Compound  Space group  Functional  Volume per atom [Å³ per atom]  experiment
alpha-PbF2  -  DFT-HSE06  16.6  volume = 15.91 Å³/atom (diffraction)
Li2PdF  R-3m  DFT-r2SCAN  11.0  -
PbAlI5  I-4, No. 82  r²SCAN+rVV10  41.4  -
ZnMn2O3  Imm2  r²SCAN+U  12.8  -
(NO2)PF6  R-3, No. 148  optB86b-vdW  12.2  -
ZrCl  R-3m, No. 166  vdW-DF3-opt2  22.2  volume = 22.37 Å³/atom (diffraction)
ScNbN2  R3m, No. 160  DFT-r2SCAN  11.0  -
YPt2In  Fm-3m  DFT-PBEsol  18.9  -
CaBiSbO6  P312  DFT-r2SCAN  14.1  -
SrLaCu2O6  Fm-3m, No. 225  DFT-r2SCAN  11.2  -
PdGa5  I4/mcm, No. 140  DFT-r2SCAN  17.1  volume = 17.33 Å³/atom (diffraction)
Ca4Ru7Sb6  Im-3m, No. 229  DFT-r2SCAN  19.4  -